DFT results

1. ZrNb₅ (#10), under uniaxial strain of +1.5% in the [010] direction: PBE a-axis lattice constant 2.927 angstrom, cell length b 4.738 angstrom, c 8.144 angstrom, ρ 8.171 g/cm^3, average nearest-neighbor distance 2.823 angstrom, shortest Zr–neighbor distance in the first coordination shell 2.927 angstrom
2. AgSi₄ (#69): PBE DOS near EF (about ±0.4 eV) 0.326 states/eV per atom
3. Hf₃TiO₈ (#115): MACE-MPA-0 (machine-learned potential) volume 11.0 Å³ per atom
4. Cr3Te4 (C2/m), -3% biaxial strain in the (010) plane: PBE DOS near EF (about ±0.2 eV) 0.390 states/eV per atom, spin polarisation of the electronic states near the Fermi level 69.13 %, highest spin magnetic moment among all atomic sites 3.287 Bohr magnetons, total energy per atom referenced to zero strain 12.61 meV atom⁻¹, average in-plane normal stress (+ tensile, − compressive) -2.811 GPa [experiment: unstrained Cr3Te4 (monoclinic, C2/m): ordered moment = 2.68 μB (single crystal, for Cr, 3 K, field-dependent magnetization M(H))]
5. SrSnHf2O6 (P4/mmm): r²SCAN0 calculated energy gap 5.18 eV
6. hexagonal La2O2S (P-3m1), -1.2% biaxial strain in the (10-10) plane: PBE volume 19.9 Å³ per atom [experiment: unstrained La2O2S (P-3m1): volume = 19.70 Å³/atom (diffraction)]
7. PbTiO₃ (lead titanate) (#221): r²SCAN+SOC orientationally averaged effective hole mass (harmonic average) 0.415 m_e
8. AgAlTe₂ (silver aluminum telluride) (#156): r²SCAN (remark: doubtful: it includes the strain energy of another functional's geometry) E_form -0.30 eV per atom
9. Sn₂Si₃C₄Ge (#160), external pressure of 4.5 GPa: rev-vdW-DF2 a-axis lattice constant 3.153 angstrom, c 49.35 angstrom, ρ 5.188 g/cm^3, average nearest-neighbor distance 2.005 angstrom, shortest Sn–neighbor distance in the first coordination shell 2.064 angstrom, d_max from Sn to its first coordination shell 2.256 angstrom
10. Tl₃F₂Br (#187): PBE lowest zone-center optical phonon frequency (negative if imaginary) -34.06 cm⁻¹, mean electronic dielectric constant ε∞ 4.655
11. MnCoB2 (Pmn21), -0.8% uniaxial strain along [100]: PBE d_max from Mn to its first coordination shell 2.200 angstrom, strain averaged over the two transverse directions 0.270 %
12. Bi₆Te₅Se (#156): GFN1-xTB (tight binding) (remark: without LO-TO splitting) highest-frequency Γ mode without LO–TO splitting 205 cm⁻¹